Computed values

| crystal | symmetry | method | remark | highest-frequency Γ mode without LO–TO splitting [cm⁻¹] | lab value |
|---|---|---|---|---|---|
| KF5 (potassium fluoride) | Imm2, No. 44 | r2SCAN+rVV10 | without LO-TO splitting | 789 | - |
| BaSiF6 | R-3m, No. 166 | r2SCAN+rVV10 | without LO-TO splitting | 720 | - |
| LiTaF6 (lithium tantalum fluoride) | R-3, No. 148 | r2SCAN meta-GGA | without LO-TO splitting | 700 | - |
| BiAl(BO3)2 | C2, No. 5 | r2SCAN meta-GGA | without LO-TO splitting | 1449 | - |
| Be3AlN3 (beryllium aluminum nitride) | R3m, No. 160 | r2SCAN meta-GGA | without LO-TO splitting | 1081 | - |
| NaN5 (sodium nitride) | Amm2, No. 38 | r2SCAN meta-GGA | without LO-TO splitting | 1271 | - |
| PbGeBr2Cl2 | Pm, No. 6 | r2SCAN+rVV10 | without LO-TO splitting | 252 | - |
| HBO2 | Cc, No. 9 | r2SCAN meta-GGA | without LO-TO splitting | 3229 | - |
| NaY3SiS7 | P63 | r2SCAN+rVV10 | without LO-TO splitting | 557 | - |
| AlB2P3O12 | Cc | r2SCAN+rVV10 | without LO-TO splitting | 1259 | - |
| NiSiSe | Pca21 | r2SCAN meta-GGA | without LO-TO splitting | 379 | - |
| LiSrAs | Pnma | r2SCAN+rVV10 | without LO-TO splitting | 362 | - |
| Ga2Se2S | Imm2, No. 44 | r2SCAN+rVV10 | without LO-TO splitting | 390 | - |
| MgTa2O6 | P42/mnm | HSE06 hybrid DFT | without LO-TO splitting | 903 | - |
| Cu2TeS3 | Cc, No. 9 | r2SCAN+rVV10 | without LO-TO splitting | 344 | - |
| Ag2GeS3 | Cmc2_1, No. 36 | r2SCAN meta-GGA | without LO-TO splitting | 415 | - |
| Na3VS4 (sodium vanadium sulfide) | I-43m, No. 217 | r2SCAN meta-GGA | without LO-TO splitting | 455 | - |
| IrNbO2Cl4 | C2/m | r2SCAN+rVV10 | without LO-TO splitting | 937 | - |
| defect chalcopyrite CdIn2Te4 | - | r2SCAN+rVV10 | without LO-TO splitting | 177 | CdIn2Te4 (I-42m): highest zone-centre phonon 169 cm⁻¹ (infrared reflectivity) |
| Sr2AuSb (strontium gold antimonide) | Fm-3m, No. 225 | HSE06 hybrid DFT | without LO-TO splitting | 118 | - |
| AgAlI4 (silver aluminum iodide) | I4_1/a, No. 88 | r2SCAN+rVV10 | without LO-TO splitting | 366 | - |
| MgCdGeSe4 | Pnma | r2SCAN meta-GGA | without LO-TO splitting | 309 | - |
| KWO2N | Pmc2_1, No. 26 | r2SCAN+rVV10 | without LO-TO splitting | 1072 | - |
| Li2Zr(CN2)3 | R-3c, No. 167 | r2SCAN+D4 | without LO-TO splitting | 2283 | - |
| post-perovskite CaSnO3 | - | r2SCAN meta-GGA | without LO-TO splitting | 694 | - |
| Rb2KLuF6 | P21/c | r2SCAN+rVV10 | without LO-TO splitting | 490 | - |
| TlBiTe2 | R-3m | r2SCAN+rVV10 | without LO-TO splitting | 111 | - |
| KNa(N3)2 | P4/nbm | r2SCAN meta-GGA | without LO-TO splitting | 2142 | - |
| Li2BiInS4 (lithium bismuth indium sulfide) | P2/c, No. 13 | r2SCAN meta-GGA | without LO-TO splitting | 315 | - |
| NaSrCoH6 (sodium strontium cobalt hydride) | F-43m, No. 216 | r2SCAN meta-GGA | without LO-TO splitting | 1840 | - |
| RbAg7S4 (rubidium silver sulfide) | P4/n, No. 85 | r2SCAN meta-GGA | without LO-TO splitting | 299 | - |
| ThOCl2 | P2_1/m, No. 11 | r2SCAN+rVV10 | without LO-TO splitting | 504 | - |